Simulation summary

PBE0 run on lead hafnate in Pbam finished: bulk elastic modulus = 129 GPa; vs measured: bulk modulus 142 GPa (orthorhombic perovskite)
PET-MAD, Reuss's bound at 300 K, on a structure that the potential relaxed and DFT didn't run on orthorhombic CaZrO3 in Pnma finished: bulk elastic modulus = 153 GPa; vs measured: bulk modulus 154 GPa
vdW-DF3-opt2 run on potassium cyanide in Pmmn finished: bulk elastic modulus = 19 GPa; vs measured: KCN (cubic, Fm-3m): bulk modulus 14.3 GPa (single crystal, 298 K, derived from single-crystal elastic constants)
AM05 run on matlockite-type barium fluorochloride in P4/nmm finished: bulk elastic modulus = 43 GPa; vs measured: bulk modulus 45 GPa (powder, high-pressure X-ray diffraction)
r²SCAN run on Ni2Si in Pnma finished: bulk elastic modulus = 215 GPa; vs measured: bulk modulus 147 GPa (orthorhombic Pbnm, x-ray diffraction)
r2SCAN+rVV10 run on AuGa2 in Fm-3m finished: bulk elastic modulus = 96 GPa
PBEsol run on NaCl-type tin telluride finished: bulk elastic modulus = 48 GPa; vs measured: bulk modulus 42 GPa (rock-salt)
r2SCAN+D3 run on half-Heusler titanium cobalt antimonide in F-43m finished: bulk elastic modulus = 161 GPa
r2SCAN0 run on half-Heusler CoZrSb finished: bulk elastic modulus = 160 GPa; vs measured: bulk modulus 135 GPa
vdW-DF3-opt2 run on zinc-blende ZnS in F-43m finished: bulk elastic modulus = 74 GPa; vs measured: bulk modulus 76.9 GPa (zincblende, experimental value quoted from literature)
B3LYP run on AlNb2C MAX phase finished: bulk elastic modulus = 163 GPa; vs measured: bulk modulus 208 GPa (anvil cell compression)
r²SCAN run on B2 nickel monoaluminide in Pm-3m finished: bulk elastic modulus = 179 GPa; vs measured: bulk modulus 166 GPa
r2SCAN+U, Reuss's bound at 300 K run on manganese metasilicate clinopyroxene finished: bulk elastic modulus = 66 GPa; vs measured: bulk modulus 102 GPa (clinopyroxene P21/c)
HSE06 run on β-AgI in P63mc finished: bulk elastic modulus = 26 GPa; vs measured: bulk modulus 24 GPa (B4, 295 K)
LDA run on BeAlSiO5H in P21/c finished: bulk elastic modulus = 156 GPa; vs measured: bulk modulus 159 GPa (euclase, single crystal, isothermal, pressure derivative assumed 4, static compression)
BEEF-vdW run on CsCl-type ruthenium aluminide finished: bulk elastic modulus = 200 GPa; vs measured: bulk modulus 208 GPa (polycrystal, experimental column of Table 8)